Compound & Space group & System & Method & Result & observed \\
\hline
monoclinic Mg4 O7 Zn3 & C2/m, #12 & - & HSE06 & calculated band gap E$_g$ 4.09 eV & - \\
triclinic Hf2 O5 Pb1 & P$\bar{1}$, #2 & - & HSE06 & calculated smallest valence-to-conduction band separation at the same k-point 3.83 eV & - \\
monoclinic H1 Mg16 Na1 Te31 Zn15 & Cm, #8 & - & HSEsol & cell volume per atom 30.7 Å3/atom & - \\
γ-Ca$_2$SiO$_4$ & Pnma, #62 & site: Ca1 & an estimate of Ce³⁺'s light (r²SCAN+U ΔSCF and a learned potential's force constants) & predicted Stokes shift ΔS of the Ce³⁺ activator 0.47 eV; predicted full width at half maximum of each of the two Ce³⁺ emission sub-bands at 300 K 284 meV & - \\
cubic Ca6 Mg23 & Fm$\bar{3}$m, #225 & - & PBEsol & modulus of elasticity in shear 18 GPa; Young's modulus E 45 GPa & - \\
Mg2PtGa3 & Cmcm & - & r2SCAN & net spin moment 0.00 μB per atom & - \\
HfTa2O7 & Ima2 & - & r2SCAN & compression modulus 165 GPa & - \\
monoclinic In1 Na1 O3 Sr1 & C2/m, #12 & - & r2SCAN & E$_f$ -2.21 eV per atom & - \\
monoclinic Cs2 S1 Se2 Sn1 & C2/m, #12 & - & r²SCAN+rVV10 & Wulff-averaged surface energy 0.22 J/m^2; largest {hkl} Wulff area fraction 36 %; equilibrium crystal shape (ECS) flatness 1.23; elongation of the crystal's equilibrium form 1.27; particle sphericity from the Wulff construction 0.88; nanoparticle formation energy (size 5 nm) -1.058 eV per atom & - \\
orthorhombic O4 Rb1 Re1 & Pnma, #62 & (112)-oriented surface & r²SCAN+rVV10 & surface energy σ 0.26 J/m^2 & - \\
RHO-type zeolite SiO$_2$ & - & - & BEEF-vdW & net spin moment 0.00 μB per atom & - \\
orthorhombic Al2 Cu2 Hg1 Te5 & C222, #21 & (100)-oriented surface & r²SCAN+rVV10 & surface energy σ 0.34 J/m^2 & - \\
tetragonal Hg1 Na4 Te2 & P4/mmm, #123 & (201)-oriented surface & r2SCAN & surface energy σ 0.25 J/m^2 & - \\
trigonal B4 C17 Ti14 W4 & P$\bar{3}$m1, #164 & - & r2SCAN & E$_f$ -0.76 eV per atom & - \\
MgAl$_2$O$_4$ spinel & - & - & HSE06 & calculated smallest valence-to-conduction band separation at the same k-point 7.24 eV & - \\
cubic Ru1 Se1 Te1 & P2$_1$3, #198 & elements: metals & r²SCAN+rVV10 & lowest antisite pair formation energy 5.16 eV & - \\
Ni3ZnGaAl & P3m1 & slab: large & r2SCAN & E$_{ad}$ of H using r²SCAN -0.56 eV; adsorption energy of CH$_3$ calculated with the r²SCAN functional 0.71 eV; r²SCAN adsorption energy difference ΔE_H − ΔE_CH$_3$ -1.28 eV & - \\
trigonal I2 Sb1 V1 & P$\bar{3}$m1, #164 & - & r²SCAN+rVV10 & E$_f$ -0.61 eV per atom & - \\
Ag4Hg3Sn2Se9 & P1 & - & r²SCAN+rVV10 & E$_f$ -0.25 eV per atom & - \\
hexagonal In5 Ir1 Y3 & P$\bar{6}$2m, #189 & - & r2SCAN & compression modulus 78 GPa & - \\
Ti48Si15Bi & P-6m2 & - & r2SCAN & density ρ 4.86 g cm⁻³; energy above the lowest-energy combination of other phases 68 meV atom⁻¹; cohesive energy 5.08 eV per atom; total density of states (TDOS) at E$_F$ 0.81 per eV per atom & - \\
monoclinic Hf4 N7 Sr3 & P2$_1$/m, #11 & - & r2SCAN & modulus of elasticity in shear 118 GPa; Young's modulus E 283 GPa & - \\
Ca8AuB5N10 & P4/mmm & - & r2SCAN & E$_f$ -1.20 eV per atom & - \\
tetragonal Hg2 Pt1 & P4/mmm, #123 & (101)-oriented surface & r2SCAN & surface energy σ 0.76 J/m^2 & - \\
triclinic Al13 Cu1 K2 Te20 & P1, #1 & - & r²SCAN+rVV10 & net spin moment 0.00 μB per atom & - \\
monoclinic Cu4 I4 Ir1 Pt5 Te11 & C2/m, #12 & - & r²SCAN+rVV10 & density ρ 8.35 g cm⁻³; energy above the lowest-energy combination of other phases 84 meV atom⁻¹; cohesive energy 3.79 eV per atom; total density of states (TDOS) at E$_F$ 0.21 per eV per atom & - \\
GaBP2 & I-42d & - & r²SCAN+rVV10 & net spin moment 0.00 μB per atom & - \\
tetragonal In1 N2 Re1 & I$\bar{4}$2d, #122 & - & r2SCAN & density ρ 7.54 g cm⁻³; energy above the lowest-energy combination of other phases 281 meV atom⁻¹; cohesive energy 4.64 eV per atom; total density of states (TDOS) at E$_F$ 0.49 per eV per atom & - \\
tetragonal Ge3 Hf1 Zr4 & I4/mcm, #140 & (211)-oriented surface & r2SCAN & electron work function 3.25 eV & - \\
rhombohedral Al4 Mg1 Pt3 & R$\bar{3}$m, #166 & (10$\bar{1}$4)-oriented surface & r2SCAN & surface energy σ 1.16 J/m^2 & - \\
GeS2 & I-42d & - & r2SCAN & compression modulus 24 GPa & GeS2 (amorphous): bulk modulus = 13.5 GPa \\
Cs8Pb7HgBr24 & P-1 & - & r²SCAN+rVV10 & compression modulus 21 GPa & - \\